zinc-blende AlP in F-43m, Pb substituting for Al, 1 in 16; PW91; largest local magnetic moment (spin contribution) 0.161 μB
SnGe2SiO8 in Imm2, neutral point defect V_Ge (site 2 of 2), 36-atom supercell; r2SCAN (remark: doubtful); largest local magnetic moment (spin contribution) 0.800 μB
NaCl-type GdN; PBE; largest local magnetic moment (spin contribution) 6.804 μB [measured: GdN (Fm-3m): ordered moment = 7 μB (film, 79.4 nm, for Gd, SQUID saturation magnetisation)]
CdCr2S4 in I41/amd; optB88-vdW; largest local magnetic moment (spin contribution) 3.061 μB [measured: CdCr2S4 (normal cubic spinel, Fd-3m): ordered moment = 3 μB (single crystal, for Cr, 2 K, SQUID magnetometry)]
GdY2N3 in P-3m1, (11-20) surface, 5.2 Å film; PBEsol; largest local magnetic moment (spin contribution) 6.833 μB
LiMnNbO4 in P4322; r2SCAN; largest local magnetic moment (spin contribution) 4.490 μB
alpha-MoCl3; HSE06@PBE; largest local magnetic moment (spin contribution) 0.779 μB
VSnO4 in I41md; AM05; largest local magnetic moment (spin contribution) 0.961 μB; excess enthalpy over a mechanical mixture of P42/mnm VO2 and P42/mnm SnO2 77.64 meV per atom